First-principles data

HSE03 gives monoclinic YSc2In3N6 (space group #12) (+1% equibiaxial strain in (010)) a calculated min. direct gap of 2.952 eV.
PBE gives AlB7N8 (space group Cm) (+3% biaxial strain in the (001) plane) a calculated min. direct gap of 4.099 eV.
HSE06@PBE gives monoclinic SnWO5 (space group #9) (uniaxially strained by -2% along [010]) a calculated min. direct gap of 3.478 eV.
HSE06 predicts that hexagonal ordered Si0.5Ge0.5 (space group #187) (at 1 GPa) has a calculated min. direct gap of 0.867 eV.
Experimentally, PbS (Fm-3m) has a smallest direct gap of 0.41 eV (rocksalt, 300 K, direct). GW (G0W0 from PBE) gives galena (PbS) a calculated min. direct gap of 0.806 eV.
As measured, unstrained GeS (Pnma) has a smallest direct gap of 1.6 eV (single crystal, room-temperature absorption). AM05 gives rhombohedral GeS (space group #160) (-0.75% equibiaxial strain in (0001)) a calculated min. direct gap of 0.329 eV.
PBEsol gives rhombohedral AgScPBr (space group #160) (same cell size and shape as KScPBr) a calculated min. direct gap of 1.645 eV.
vdW-DF-C09 predicts that trigonal Sn3ZrSe8 (space group #164) (same cell size and shape as Sn3GeSe8) has a calculated min. direct gap of 0.732 eV.
PBE0@PBE predicts that Mg4AsI5 (space group I4/mmm) has a calculated min. direct gap of 2.819 eV.
PBEsol predicts that trigonal YGa3N4 (space group #156) has a calculated min. direct gap of 1.601 eV.
GW (G0W0 from PBE) gives zinc blende GeC (ε_biax = +2% in the (001) plane, all other strains zero) a calculated min. direct gap of 3.662 eV.
PBE+SOC gives a sheet of InGaSSe a calculated min. direct gap of 2.077 eV.
PBE gives monoclinic SnZnGe2N4 (space group #8) a calculated min. direct gap of 0.843 eV.
vdW-DF-C09 gives Mg3Zn2CdO6 (space group Pm) (-1.6% uniaxial strain along [010]) a calculated min. direct gap of 1.195 eV.
rev-vdW-DF2 predicts that Ge4Se3Te (space group Pm) (-1% biaxial strain in the (001) plane) has a calculated min. direct gap of 0.537 eV.
HSE06@PBE predicts that Al2B3N5 (space group Fmm2) has a calculated min. direct gap of 4.524 eV.